Calculated properties

WOBr4 (space group No. 79) / DFT-LDA / computed smallest direct gap 1.009 eV
Mg2CdZnO4 (space group No. 156), -1.2% biaxial strain in the (0001) plane / optPBE-vdW / reciprocal of the direction-averaged inverse hole effective mass 1.025 m₀ / strain energy per atom 2.090 meV atom⁻¹ / direction-averaged in-plane stress σ_ip (positive for tension) -1.989 GPa
hexagonal LiO / PBEsol+D3(BJ) / atomic volume 7.9 Å3/atom; vs measured: volume 8.47 Å³/atom (diffraction)
Mg3Au2Zn (space group No. 65), -3% uniaxial strain along [010] / DFT (PBEsol) / atomic volume 17.0 Å3/atom
Zn3In2Se6 (space group No. 146), +2.25% uniaxial strain along [11-20] / DFT (PBEsol) / reciprocal of the direction-averaged inverse hole effective mass 0.280 m₀ / strain energy per atom 2.171 meV atom⁻¹ / uniaxial normal stress (compression negative) 1.295 GPa
Sc2InS (space group No. 166) / MS2 (remark: doubtful: it includes the strain energy of another functional's geometry) / enthalpy of formation -1.26 eV per atom
Y3Sc3Ta2O14 (space group C2) / mBJ / reciprocal of the direction-averaged inverse hole effective mass 2.224 m₀
Mg2VO3 (space group Immm), +2% uniaxial strain along [010] / DFT (PBEsol) / net spin moment 0.00 μB/atom